{"compound": "Na2SrO2", "space_group": "P-3m1", "method": "r²SCAN", "magnetic moment [Bohr magnetons per atom]": 0.00}
{"compound": "Ca2TiGeO6", "space_group": "P21/c", "method": "r²SCAN", "shear modulus μ [GPa]": 117, "E [GPa]": 293}
{"compound": "orthorhombic Ta3Se7", "space_group": "Pmmn", "method": "r2SCAN+rVV10", "surface energy weighted by Wulff facet area fractions [J/m2]": 0.42, "area fraction of the dominant facet family in the Wulff shape [%]": 38, "flatness of the equilibrium crystal habit": 1.76, "elongation of the equilibrium morphology": 1.42, "sphericity of the equilibrium crystal shape": 0.83, "formation energy of a 5 nm nanoparticle [eV atom⁻¹]": -0.740}
{"compound": "tetragonal Ga3Ag2As4", "space_group": "P-4m2", "method": "r²SCAN", "E_form [eV atom⁻¹]": -0.17}
{"compound": "trigonal Hf11N12", "space_group": "P-3m1", "method": "GGA-PBEsol", "computed VBM–CBM gap [eV]": 0.00}
{"compound": "monoclinic Ca4H8N2", "space_group": "C2/m", "method": "r²SCAN", "computed VBM–CBM gap [eV]": 2.75}
{"compound": "orthorhombic W2V3O12", "space_group": "Pbcn", "method": "r²SCAN", "magnetic moment [Bohr magnetons per atom]": 0.18}
{"compound": "trigonal Ga2CuTh2Si3", "space_group": "P3m1", "method": "r²SCAN", "shear modulus μ [GPa]": 51, "E [GPa]": 131}
{"compound": "CsLaO2", "space_group": "P63/mmc", "system": "(0001) surface", "method": "HSE06, as a correction to r2SCAN+rVV10", "ionization potential from the HSE06 hybrid functional [eV]": 2.75, "EA (HSE06) [eV]": -1.53}
{"compound": "Tb13Mg45Si", "space_group": "R3m", "system": "interstitial H", "method": "r²SCAN", "remark": "4f moments left out", "H binding energy (one added atom) [eV]": 1.20, "volume change on inserting one H atom [Å^3]": 1.7, "difference in total cell magnetic moment (with minus without one interstitial H atom) [μ_B]": 0.00}
{"compound": "trigonal Mg2LaPN4", "space_group": "P3121", "method": "r²SCAN", "shear modulus μ [GPa]": 83, "E [GPa]": 207}
{"compound": "orthorhombic Sr3B2N4", "space_group": "P212121", "method": "r²SCAN", "density [g cm⁻³]": 3.86, "energy above the lowest-energy combination of other phases [meV/atom]": -119, "cohesive energy [eV atom⁻¹]": 5.39, "experiment": "Sr3B2N4 (α, cubic, Im-3m): density 3.8 g/cm³ (calculated from X-ray cell)"}
{"compound": "FrPaO3", "space_group": "Pm-3m", "method": "r²SCAN", "shear modulus μ [GPa]": 72, "E [GPa]": 185}
{"compound": "orthorhombic ZrY2O5", "space_group": "Cmcm", "method": "HSE", "computed VBM–CBM gap [eV]": 5.85}
{"compound": "trigonal TcV2", "space_group": "P-3m1", "method": "r²SCAN", "E_form [eV atom⁻¹]": -0.37}
{"compound": "tetragonal Au2ZnSiTe4", "space_group": "I-4", "method": "HSE", "computed minimum direct band gap [eV]": 0.64, "computed SOC-corrected band gap [eV]": 0.45, "density [g cm⁻³]": 7.07, "energy above the lowest-energy combination of other phases [meV/atom]": 36}
{"compound": "tetragonal AlFePt2", "space_group": "I4/mmm", "method": "r²SCAN", "E_form [eV atom⁻¹]": -0.69}
{"compound": "rhombohedral MgLa3LiO6", "space_group": "R-3c", "method": "r²SCAN", "density [g cm⁻³]": 6.32, "cohesive energy [eV atom⁻¹]": 6.17}
{"compound": "orthorhombic SiS2", "space_group": "Fdd2", "method": "r2SCAN+rVV10", "minimum CB to CB+1 separation ΔE_min around the CBM [eV]": 0.00, "effective electron mass m_n* in the direction of lowest mass [m₀]": 0.36, "effective electron mass m_n* in the direction of largest mass [m₀]": 7.67, "splitting between the spin-up and spin-down conduction band minima [eV]": 0.00, "splitting between the lowest and next conduction bands at the conduction band minimum [eV]": 0.17, "smallest separation ΔE_min to the next band for near-edge hole states [eV]": 0.00}
{"compound": "cubic AlCuMgLi", "space_group": "F-43m", "method": "a learned potential", "energy above this phase of the lowest-lying other polymorph found by crystal structure prediction (both optimised with a machine-learned force field) [meV/atom]": 22}
{"compound": "orthorhombic NiFe3", "space_group": "Cmmm", "method": "r²SCAN", "largest atomic magnetic moment [μ_B]": 2.86, "magnetization [T]": 2.24, "absolute spin polarisation at the Fermi level [%]": 63, "min(E_non-FM) − E_FM [meV per magnetic atom]": 42}
{"compound": "tetragonal LaSi", "space_group": "I41/amd", "method": "revTPSS", "mean atomic volume [A^3/atom]": 25.1, "experiment": "LaSi (Pnma): volume 25.16 Å³/atom (diffraction)"}
{"compound": "tetragonal VTaRhO6", "space_group": "P42nm", "method": "r2SCAN+U", "E_form [eV atom⁻¹]": -2.35}
{"compound": "Ca4Bi6O13", "space_group": "Amm2", "system": "(010) surface", "method": "r²SCAN", "valence band maximum below the vacuum level [eV]": 4.94}